Calculated properties

With DFT-PBEsol, we obtain for rhombohedral Mg<sub>2</sub>S<sub>4</sub>TeZn<sub>3</sub> (space group R3m) an average volume per atom of 22 Å^3/atom.
Calculations on CdSiAsN (space group I212121) with DFT-PBEsol yield an electronic DOS in a window of about ±0.4 eV centered on the Fermi energy of 0.087 states/eV per atom.
Calculations on ScO2 (space group C2/m) (+1.5% uniaxial strain along [100]) with DFT-PBEsol yield a strain energy of 1.779 meV per atom and a tension-positive uniaxial stress of 3.696 GPa.
With DFT-r2SCAN, we obtain for orthorhombic CuKO<sub>2</sub> (space group Cmcm) an average volume per atom of 17 Å^3/atom. Measurements on it find a volume of 17.39 Å³/atom (diffraction).
With DFT-HSE06, we obtain for CsLiGeF6 (space group P312) (+1.5% biaxial strain in the (0001) plane) a strain perpendicular to the (0001) plane of -0.944 %.
Calculations on orthorhombic HfMoN<sub>4</sub>Ti<sub>2</sub> (space group Pmm2) with DFT-PBEsol yield a wavenumber of the lowest-lying optical phonon at the Brillouin zone centre (negative if imaginary) of 181.5 cm-1, an electron-phonon coupling constant λ of 0.424 and an electronic mean free path at T = 300 K of 4.296 nm.
Calculations on hexagonal AuInO<sub>2</sub> (space group P6<sub>3</sub>/mmc) with SevenNet-0 (machine-learned potential) yield a wavenumber of the lowest-lying optical phonon at the Brillouin zone centre (negative if imaginary) of 18.85 cm-1.
With DFT-PBEsol, we obtain for cubic RuV<sub>3</sub> (space group Pm-3n) (lattice parameters set to V<sub>3</sub>Co values) a ρ(300 K) of 23 μΩ-cm.
With PET-OMat-S (machine-learned potential), we obtain for Zr2AuAl2 (space group P4/mbm) a C<sub>44</sub> of 100.4 GPa, a Voigt-Reuss-Hill Poisson ratio ν<sub>VRH</sub> of 0.215, a polycrystalline P-wave velocity of 5.302 km/s, a speed of sound (shear waves, polycrystal) of 3.193 km/s and an elastic Debye temperature θ<sub>D</sub> of 394.1 K.
With DFT-r2SCAN, we obtain for Ir3RhP4S4 (space group R3) (remark: doubtful) an electron effective mass m* of 0.75 mₑ.
Calculations on tetragonal COTi<sub>2</sub> (space group I4<sub>1</sub>/amd) with AM05+U yield an electronic DOS in a window of about ±0.2 eV centered on the Fermi energy of 0.372 states/eV per atom.
Calculations on RhB (space group I4/mmm) with HISS+SOC yield an electronic DOS in a window of about ±0.4 eV centered on the Fermi energy of 0.223 states/eV per atom.